Computed values

According to PBEsol, tetragonal FeIr3Ga2 [No. 123] has an electronic DOS in a window of about ±0.2 eV centered on the Fermi energy of 0.486 states/eV per atom, a spin polarization near EF of -49.81 % and a maximum spin magnetic moment on a single atom of 3.015 Bohr magnetons.
At the SevenNet-0 (machine-learned potential) level, orthorhombic HfFeGa2 [No. 63] shows a minimum optical phonon frequency ω_min at the Γ point (imaginary modes negative) of 23.78 cm-1.
According to PBEsol, anticotunnite Li2O (biaxially strained by -1.5% in the (100) plane) has an average volume per atom of 7.4 Å³ per atom. Measurements on unstrained Li2O (Fm-3m) find a volume of 8.26 Å³/atom (diffraction).
According to PET-OMat-S (machine-learned potential), Dy3Ag3Si2Ge [P-62m] has a C44 of 63.86 GPa, a Poisson's ratio from the Hill-averaged bulk and shear moduli of 0.264, a speed of sound (longitudinal, polycrystalline) of 4.194 km s⁻¹, an aggregate shear-wave velocity VS of 2.374 km s⁻¹ and an elastic-constant Debye temperature TD of 287.7 K.
According to r2SCAN+rVV10, hexagonal Y3CoAl3Si2 [No. 189] ([0001]–[1-100] shear strain: +3%) has a calculated band-gap energy of 0.00 eV.
At the PET-OMat-S (machine-learned potential) level, monoclinic Y6P2SbAs3 [No. 8] shows an average volume per atom of 24.9 Å³ per atom.
According to MS0, trigonal AuSnSb [No. 156] has an E_form of -0.19 eV atom⁻¹.
According to optPBE-vdW, V4Os3Co [P4/mmm] has an electronic DOS in a window of about ±0.2 eV centered on the Fermi energy of 1.197 states/eV per atom, a spin polarization near EF of -5.05 % and a maximum spin magnetic moment on a single atom of 0.928 Bohr magnetons.
According to r²SCAN, trigonal Sn9Si2C [No. 156] (uniaxially strained by -2.4% along [1-100]) has a cell length a of 4.253 Å, a unit-cell parameter c of 21.75 Å, a theoretical density of 5.452 g/cm³, an average nearest-neighbor distance ⟨dNN⟩ of 2.563 Å, a shortest C–X distance (X in the first shell) of 2.204 Å and a maximum first-shell bond length around carbon of 2.204 Å.
At the PBEsol level, tetragonal Co2ZnGa [No. 139] shows a total magnetic moment per atom of 0.00 Bohr magnetons per atom.
According to BEEF-vdW, Nb2Ni2In [P4/mbm] has an E_form of -0.12 eV atom⁻¹.
According to evGW0@r2SCAN, tetragonal Sn5S2SeTe2 [No. 107] has a calculated band-gap energy of 0.28 eV.